According to r2SCAN, wurtzite LiBr [P63mc] (at 3 GPa) has a calculated VBM–CBM gap of 5.93 eV. When LiBr (Fm-3m) at ambient pressure is measured, the band gap is 7.6 eV.

At the HSE06 level, T′-La2CuO4 shows a calculated VBM–CBM gap of 0.00 eV.

At the PBEsol level, BaLuCuTe3 [Cmcm, #63] shows a strong-absorption onset (α = 10 μm⁻¹) of 2.203 eV, a power reflection coefficient at 589 nm of 36.87 %, a RI at 589 nm of 4.060, an Im(ñ) at 589 nm of 0.348, a RI at 193 nm of 1.492 and an Im(ñ) at 193 nm of 2.167.

According to WC, LiLaSe2 [R-3m, #166] has an orientationally averaged effective hole mass (harmonic average) of 0.772 m_0.

According to HSE06, CaBi2S4 [I422] has a calculated min. direct gap of 1.434 eV.

At the HSE06 level, Mn2SnSe4 [I-42m] shows an electron band mass of 0.52 m_0.

According to LDA, SnGe3S4 [Pmmm] has a volume per atom of 19.7 Å3/atom.

According to PBEsol, post-aragonite SrCO3 [Pmmn, #59] has a minimum optical phonon frequency ω_min at the Γ point (imaginary modes negative) of -28.15 cm⁻¹.

According to PBEsol, V2WFe2 [R-3m, #166] has an average DOS within approximately ±0.2 eV of the Fermi level of 0.674 states/eV per atom, a spin polarization ratio near the Fermi energy of 10.25 %, a VRH shear modulus G of 112.4 GPa, a VRH-averaged elastic modulus E of 289.9 GPa, a single-crystal elastic constant C11 of 392.1 GPa and a single-crystal elastic constant C12 of 156.3 GPa.

According to OFR2, quaternary Heusler MnFeCoGa [F-43m] (+1.5% biaxial strain in the (001) plane) (remark: doubtful) has a magnetic moment of 0.76 μB per atom. In the lab, unstrained MnFeCoGa (F-43m) shows a saturation moment per atom of 0.8 μB (5 K, SQUID magnetometry).

According to PBEsol, WNi2 [Cmcm, #63] (+1% biaxial strain in the (001) plane) has a volume per atom of 12.2 Å3/atom.

At the PBEsol level, Sr2PtAuIn12 [I4/mmm, #139] (remark: without LO-TO splitting) shows a top zone-centre optical mode of 192 cm⁻¹.

At the PBEsol level, LaAg5Se4 [C2/m, #12] (-0.8% biaxial strain in the (100) plane) shows an E(ε) − E(0) of 0.499 meV/atom and an average in-plane stress (σxx + σyy)/2 (tensile > 0) of -0.408 GPa.

At the HSE06 level, ilmenite CdSnO3 [R-3, #148] shows a volume per atom of 13.1 Å3/atom.

According to revTPSS, KAlSe2 [I4/mcm, #140] (-1.2% biaxial strain in the (001) plane) has a volume per atom of 25.6 Å3/atom.

According to PET-OMAD-S+D3(BJ) (machine-learned potential), Nb3TeI7 [P3m1] (-0.8% uniaxial strain along [11-20]) has a volume per atom of 28.5 Å3/atom.

At the PBEsol level, ZrNbW [Imma, #74] shows an average DOS within approximately ±0.2 eV of the Fermi level of 1.018 states/eV per atom.

According to MACE-MPA-0+D3(BJ) (machine-learned potential), Li9NTe3 [Pm-3m, #221] has a bulk modulus K of 41 GPa.

At the rVV10 level, C10H12Br2CuN4O2 [P-1, #2] (at 4 GPa) shows a largest single-site spin moment (m_max) of 0.478 μB.

According to r2SCAN, MoP2 [Cmc21, #36] (-0.8% biaxial strain in the (001) plane) has a cell length a of 3.137 Å, a b-axis lattice constant of 11.11 Å, a lattice constant c of 5.029 Å, a density of 5.986 g cm⁻³, an average nearest-neighbor distance of 2.261 Å and a shortest Mo nearest-neighbour distance of 2.468 Å. Measurements on MoP2 (Cmc21) find a = 3.145, b = 11.184, c = 4.984 Å (X-ray powder diffraction, on the paper's own axes).

According to PBEsol, LaPdAuSn2 [P4/nmm, #129] has a calculated VBM–CBM gap of 0.00 eV.

According to LDA, Mg2Y6N [Fm-3m, #225] (-2.4% biaxial strain in the (001) plane) has an average DOS within approximately ±0.2 eV of the Fermi level of 1.262 states/eV per atom.

According to r2SCAN, Cd2InSbO6 [R3, #146] (on the lattice of Mg2InSbO6) has an average nearest-neighbor distance of 1.977 Å and a ⟨dNN⟩ (Cd site, 6-fold coordination) of 2.284 Å.

According to PET-OMat-S (machine-learned potential), Nb2V2Si4As3P [I4mm] (remark: without LO-TO splitting) has a top zone-centre optical mode of 485 cm⁻¹.

At the MACE-MPA-0+D3(BJ) (machine-learned potential) level, CaZrTi2O7 [C2] shows a VRH shear modulus G of 38.79 GPa, a VRH-averaged elastic modulus E of 105.0 GPa, a Poisson's ratio (Voigt–Reuss–Hill average) of 0.353, a longitudinal wave velocity of the polycrystalline aggregate of 6.909 km/s, an isotropic aggregate VS of 3.292 km/s and a Debye temperature derived from elastic moduli of 454.2 K.

At the r2SCAN level, Ti2IrAl5 [C2/m] shows a Debye temperature derived from elastic moduli of 474.1 K.

At the PBEsol level, B2SbAs [P-4m2, #115] shows a volume per atom of 15.7 Å3/atom.

At the SevenNet-l3i5 (machine-learned potential) level, BaSrCa2S8 [P422] shows a formation enthalpy of -1.36 eV/atom.

According to PET-MAD-S 1.6 (machine-learned potential), In3AuAl2Sb6 [Pmm2, #25] has a minimum optical phonon frequency ω_min at the Γ point (imaginary modes negative) of 28.97 cm⁻¹.

At the optB88-vdW level, BaCa3Rh6Cu2 [R3m, #160] (-3.6% uniaxial strain along [0001]) shows a calculated VBM–CBM gap of 0.00 eV.

According to DD-r²SCANH, LaAlTiO5 [C2/c, #15] has a strong-absorption onset (α = 10 μm⁻¹) of 6.854 eV, a power reflection coefficient at 589 nm of 9.788 %, a RI at 589 nm of 1.911, an Im(ñ) at 589 nm of 0.000, a RI at 193 nm of 2.384 and an Im(ñ) at 193 nm of 0.076.

According to HSE06, Cd2Zn3S2Se3 [Imm2, #44] has a calculated VBM–CBM gap of 1.97 eV.